crystal & space group & case & theory & remark & result & measured \\
\hline
Al3As4In2P & Imm2 & neutral missing indium atom (VIn) (next to 4 As), 30-atom host supercell & r2SCAN & - & calculated largest energy gap near the Fermi level 1.381 eV; calculated HOMO-LUMO gap 0.000 eV & - \\
calcium metavanadate & C2/m & - & LDA & - & calculated largest energy gap near the Fermi level 2.763 eV; calculated HOMO-LUMO gap 2.763 eV & - \\
silver carbonate & P-6 & silicon incorporated on the carbon sublattice (SiC) (site 1 of 3), 1 out of 6 & HSE06 & - & calculated largest energy gap near the Fermi level 1.526 eV; calculated HOMO-LUMO gap 1.526 eV & undoped Ag2CO3 (monoclinic, P21/m): band gap = 2.5 eV \\
Al2Ga4N5P & R3 & neutral missing nitrogen atom (VN) (site 1 of 3), 24-atom host supercell & r2SCAN & - & calculated largest energy gap near the Fermi level 1.009 eV; calculated HOMO-LUMO gap 0.773 eV & - \\
SSeSi & Cmmm & tellurium incorporated on the selenium sublattice (TeSe), 1 out of 16 & r²SCAN+D3(BJ) & - & calculated largest energy gap near the Fermi level 2.418 eV; calculated HOMO-LUMO gap 2.418 eV & - \\
La2OS2 & Ibam & nitrogen incorporated on the oxygen sublattice (NO), 1 out of 6 & GW (G₀W₀@r²SCAN) & doubtful & calculated largest energy gap near the Fermi level 0.925 eV & - \\
CScSeY & R3m & - & GW (G₀W₀@r²SCAN) & - & calculated largest energy gap near the Fermi level 0.680 eV; calculated HOMO-LUMO gap 0.680 eV & - \\
chalcopyrite BCuSe2 & I-42d & palladium incorporated on the copper sublattice (PdCu), 25% Pd doping & PBEsol & - & calculated largest energy gap near the Fermi level 1.023 eV; calculated HOMO-LUMO gap 0.000 eV & - \\
BeCdSSe & P3m1 & neutral sulfur self-interstitial (S_i), 36-atom host supercell & PBEsol & - & calculated largest energy gap near the Fermi level 1.107 eV; calculated HOMO-LUMO gap 1.107 eV & - \\
AgAuC4N4 & P2/c & - & HSE06 & - & calculated largest energy gap near the Fermi level 4.381 eV; calculated HOMO-LUMO gap 4.381 eV & - \\
Ca2In4NO7 & P1 & pair in the far arrangement & r2SCAN & doubtful & calculated largest energy gap near the Fermi level 0.751 eV & - \\
3R-CuLaO2 & - & - & DD-RSH-CAM & - & calculated largest energy gap near the Fermi level 4.710 eV; calculated HOMO-LUMO gap 4.710 eV & - \\
Ge11Si & P-4m2 & neutral silicon on the germanium site (SiGe) (site 3 of 6), 24-atom host supercell & r2SCAN & - & calculated largest energy gap near the Fermi level 0.482 eV; calculated HOMO-LUMO gap 0.482 eV & - \\
Si7C4Ge3 & R3 & neutral Si vacancy (next to 1 C), 42-atom cell & RS-DDH & - & calculated largest energy gap near the Fermi level 0.499 eV; calculated HOMO-LUMO gap 0.499 eV & - \\
Mg2O4Zr & Fd-3m & neutral missing oxygen atom (VO), 28-atom host supercell & HSE06 & - & calculated largest energy gap near the Fermi level 3.223 eV; calculated HOMO-LUMO gap 2.470 eV & - \\
silica & P6_322 & chromium incorporated on the silicon sublattice (CrSi), 1 out of 12 & r2SCAN & - & calculated largest energy gap near the Fermi level 2.210 eV; calculated HOMO-LUMO gap 2.210 eV & undoped SiO2 (amorphous, fused silica): band gap = 9.0 eV (298 K) \\
Cu2InAlTe4 & I-42m & - & HSE06 & - & calculated largest energy gap near the Fermi level 1.169 eV; calculated HOMO-LUMO gap 1.169 eV & - \\
AlGa2InSb4 & I-42m & boron incorporated on the aluminum sublattice (BAl), 1 out of 5 & DD-RSH-CAM & - & calculated largest energy gap near the Fermi level 0.776 eV; calculated HOMO-LUMO gap 0.776 eV & - \\
Ca3InNa3P4 & P6_3mc & strontium incorporated on the sodium sublattice (SrNa), 1 out of 12 & MS1 & - & calculated largest energy gap near the Fermi level 1.298 eV; calculated HOMO-LUMO gap 0.000 eV & - \\
Mg2Cd3Te5 & Cm & Hg substituting for Cd (site 1 of 2), 1 in 9 & HSE06 & - & calculated largest energy gap near the Fermi level 2.014 eV; calculated HOMO-LUMO gap 2.014 eV & Cd0.6Mg0.4Te (alloy, F-43m): band gap = 2.35 eV (film, 5 K) \\
K2Li3Br5 & C2/m & neutral Br vacancy (site 2 of 3), 30-atom cell & HSE06 & - & calculated largest energy gap near the Fermi level 3.874 eV; calculated HOMO-LUMO gap 1.044 eV; total magnetic moment per cell 1 μB; max. atomic spin moment ms 0.058 μB & - \\
Mn2FeC6N6 & P-31m & neutral N-on-C antisite, 30-atom cell & HSE06 & doubtful: the run may have ended in a false, metastable or unconverged electronic or spin state & calculated largest energy gap near the Fermi level 2.321 eV; calculated HOMO-LUMO gap 1.564 eV & - \\
CuS3SrY & Cmcm & neutral strontium on the yttrium site (SrY), 36-atom host supercell & HSE06 & - & calculated largest energy gap near the Fermi level 2.290 eV; calculated HOMO-LUMO gap 0.000 eV & - \\
AuCoS2 & P6_3/mmc & iridium incorporated on the cobalt sublattice (IrCo), 1 out of 8 & PBEsol & - & calculated largest energy gap near the Fermi level 0.256 eV; calculated HOMO-LUMO gap 0.256 eV & - \\